Computed values

MgRh₂Se₄ (space group Fd3̄m); r²SCAN+rVV10; volume per atom 21.2 A^3/atom
NaLaCo₄P₄ (space group P4/mmm); r²SCAN; volume per atom 14.7 A^3/atom
Pb₃Cu₂O₄ (space group Im3̄m); r²SCAN+U; volume per atom 25.5 A^3/atom
chalcopyrite InGaP₂; r²SCAN+rVV10; volume per atom 22.6 A^3/atom
Ba₃AgBi₄O₁₂ (space group I4/mmm); r²SCAN; volume per atom 15.8 A^3/atom
dititanium oxide (space group Pbcn); r²SCAN; volume per atom 12.1 A^3/atom
LiBiTe₂ (space group R3̄m); r²SCAN+rVV10; volume per atom 29.3 A^3/atom
silicon carbide (space group Pbca); HSE06; volume per atom 10.5 A^3/atom [experimental value: SiC (R3m): volume = 10.33 Å³/atom (diffraction)]
IrPS (space group Pmn2₁); r²SCAN; volume per atom 15.7 A^3/atom
NaPb₂LaSnSe₅ (space group P1); r²SCAN; volume per atom 28.9 A^3/atom
zinc-blende beryllium selenide; r²SCAN+rVV10; volume per atom 17.1 A^3/atom
SrZnOTe (space group P3m1); r²SCAN; volume per atom 23.4 A^3/atom
Mg8Ti2CO9 (space group R-3m); r²SCAN; volume per atom 9.4 A^3/atom
Zn₅Ga (space group P6̄m2); r²SCAN; volume per atom 15.0 A^3/atom
Cu₂Be₃O₄ (space group R3̄m); r²SCAN+U; volume per atom 8.8 A^3/atom
GaSiAsSe (space group P6₃mc); r²SCAN+rVV10; volume per atom 23.8 A^3/atom
TiRuO₄ (space group Cmmm); r²SCAN; volume per atom 10.6 A^3/atom
Ag₃Sn₂Ge₃P₆ (space group I4̄3m); r²SCAN+rVV10; volume per atom 20.6 A^3/atom [experimental value: volume = 20.26 Å³/atom (diffraction)]
3R-molybdenum disulfide (space group R3m); vdW-DF-cx; volume per atom 17.5 A^3/atom [experimental value: volume = 17.61 Å³/atom (diffraction)]
YNi2CuBe2 (space group Cmmm); PBEsol; volume per atom 12.3 A^3/atom
HgZnSi₂As₃P (space group Pc); r²SCANh; volume per atom 21.9 A^3/atom
Ta₄GeTe (space group P4/nmm); r²SCAN+rVV10; volume per atom 19.7 A^3/atom
CdInTeI (space group R3m); r²SCAN+rVV10; volume per atom 37.4 A^3/atom
Li₅Sc₄ZrIr₄AlSn₅ (space group I4̄); r²SCANh; volume per atom 17.0 A^3/atom
MgPdCl₄ (space group P1̄); r²SCAN; volume per atom 23.7 A^3/atom
La₂ZnSiO₆ (space group P1̄); PBEsol; volume per atom 13.9 A^3/atom
MgGe₄Te₂ (space group R3̄m); HSE06+D3; volume per atom 25.3 A^3/atom
W5Si9P (space group I4mm); r²SCAN; volume per atom 13.4 A^3/atom
Ba2Au3Zn (space group Fmmm); r²SCAN; volume per atom 28.2 A^3/atom
PtAlGe (space group F4̄3m); r²SCAN; volume per atom 17.3 A^3/atom
CsW₃Br₃Cl₄ (space group R3); r²SCAN; volume per atom 31.3 A^3/atom [experimental value: CsW3Br3Cl4 (P31c): volume = 29.44 Å³/atom (diffraction)]
ZnBe₃Te₄ (space group Pmn2₁); r²SCAN; volume per atom 24.0 A^3/atom